Calculations on strontium magnesium sulfide (Sr5MgS6) (space group C2/m, no. 12) with PET-OMat-S (machine-learned potential) yield an atomic volume of 26.2 Å³ per atom. Calculations on cesium potassium platinum hydride (Cs3KPt2H4) (space group P-4m2, no. 115) with MGGAC yield an electron band mass of 0.80 m0. With PBEsol+U, we obtain for KMnF2Cl2 (space group P4/mmm) a magnetic moment per atom of 0.67 μB per atom. With HSE06, we obtain for chalcopyrite CuBS2 (biaxial ε_∥ = +0.75%, (100) plane) a calculated smallest valence-to-conduction band gap at the same k-point of 2.843 eV. Experimentally, CuBS2 (I-42d) has an optical gap of 3.61 eV (at an unstated temperature, by diffuse reflectance, on a powder). Calculations on ordered BaSn0.5Ge0.5 (space group Amm2, no. 38) (biaxial ε_∥ = +1.5%, (001) plane) with r2SCAN yield a lowest Γ-point phonon frequency excluding acoustic modes (imaginary reported as negative) of 64.00 cm⁻¹. Calculations on the Ag-Zn compound Ag3Zn (space group P6_3/mmc, no. 194) with r2SCAN yield a phonon-limited in-plane resistivity ρ_ab at 300 K of 5.768 uOhm cm, a c-axis electron-phonon resistivity at 300 K of 4.142 uOhm cm, an electron-phonon coupling constant λ of 0.314 and an electronic mean free path at T = 300 K of 19.87 nm. Calculations on ScInS3 (space group P21/m) (+1.5% uniaxial strain along [010]) with r²SCAN+D3(BJ) yield a strain energy E_s of 1.255 meV atom⁻¹ and a σ (uniaxial, tension positive) of 1.102 GPa. With PBEsol, we obtain for the Hf-Mn compound Hf4Mn (space group I4/m, no. 87) an atomic volume of 19.0 Å³ per atom. With r2SCAN, we obtain for Ga2In3P2Sb3 (space group R3m, no. 160) (under uniaxial strain of +1% in the [0001] direction) a mean ε_trans of -0.226 %. With MACE-MPA-0 (machine-learned potential), we obtain for lithium ruthenium oxide (LiRuO3) (space group P2_1/m, no. 11) (remark: doubtful: it relaxed to a cell whose proportions differ from the given one's by over 8%) a lowest Γ-point phonon frequency excluding acoustic modes (imaginary reported as negative) of 63.37 cm⁻¹. With PBEsol, we obtain for lithium scandium telluride (LiScTe2) (space group P-3m1, no. 164) an atomic volume of 24.6 Å³ per atom. With OFR2, we obtain for ordered Si0.5Sn0.5 (space group R-3m, no. 166) (under uniaxial strain of +1% in the [0001] direction) a density of electronic states g(E) within roughly 0.2 eV on either side of the Fermi level of 0.218 states/eV per atom, a mean Fermi velocity ⟨v_F⟩ of 4.558 10⁵ m/s, a strain energy E_s of 0.611 meV atom⁻¹ and a σ (uniaxial, tension positive) of 1.093 GPa.